Simulation summary

Na2GeSeTe [P21/m] | DFT-PBEsol (remark: without LO-TO splitting) | highest-frequency Γ mode without LO–TO splitting 258 1/cm
PdCs2S2 [Immm] | DFT-PBEsol | harmonic average of the effective mass of holes over crystal directions 1.063 m_e | arithmetic mean of the Voigt and Reuss shear moduli 15.17 GPa | modulus of elasticity (Hill average) 39.69 GPa | Poisson's ratio (Hill) 0.308 | longitudinal sound velocity v_l (polycrystalline) 3.243 km s⁻¹
PTaO4 [Amm2] | MACE-MPA-0+D3(BJ) (machine-learned potential) | E_f -2.38 eV/atom
Ru [Cmcm] | vdW-DF-C09 | atomic volume 13.4 Å3/atom; vs experimental value: Ru (P63/mmc): volume = 13.55 Å³/atom (diffraction)
ordered Ge0.25Si0.75 [Pmmn], ε_biax = +1.5% in the (001) plane | GFN1-xTB (tight binding) | atomic volume 22.9 Å3/atom
LaAuSO2 [P21] | evGW0@r²SCAN | calculated bandgap 3.11 eV
ZrW2Si2 [P4/mbm], on the lattice of ZrTa2Si2 | WC | mean density of states in a window of roughly ±0.2 eV centred on E_F 0.662 states/eV per atom
pyrite-type tin dioxide [Pa-3], under uniaxial strain of +1% in the [111] direction, other dimensions fixed | DFT-PBEsol | strain energy per atom 1.222 meV atom⁻¹ | uniaxial normal stress (compression negative) 3.483 GPa
ZrSi2C3 [Imm2] | hybrid DFT (HSE06) | d_max from Zr to its first coordination shell 2.217 angstrom
Al3B2As5 [Imm2] | DFT (LDA) | m_e* 0.32 m_e
β-cristobalite silica [I-42d] | non-SCC DFTB (tight binding) | ΔE relative to P41212 -0.63 meV atom⁻¹
LuH2Cl [R-3m], keeping the LuH2Br lattice | HSE06+D3(BJ) | lowest optical phonon frequency at Γ (imaginary shown as negative) 50.40 1/cm
RuCs2O2Cl4 [I4/mmm] | DFT (LDA) (remark: without LO-TO splitting) | highest-frequency Γ mode without LO–TO splitting 911 1/cm
Al3GaN3As [P3m1], ε_biax = -1.6% in the (0001) plane | DFT (r2SCAN) | calculated bandgap 0.00 eV
Sn3CuBa [I4mm], ε_biax = -1% in the (100) plane | BEEF-vdW | atomic volume 28.1 Å3/atom
ZrTaC [P3m1] | hybrid DFT (HSE06) | calculated bandgap 0.00 eV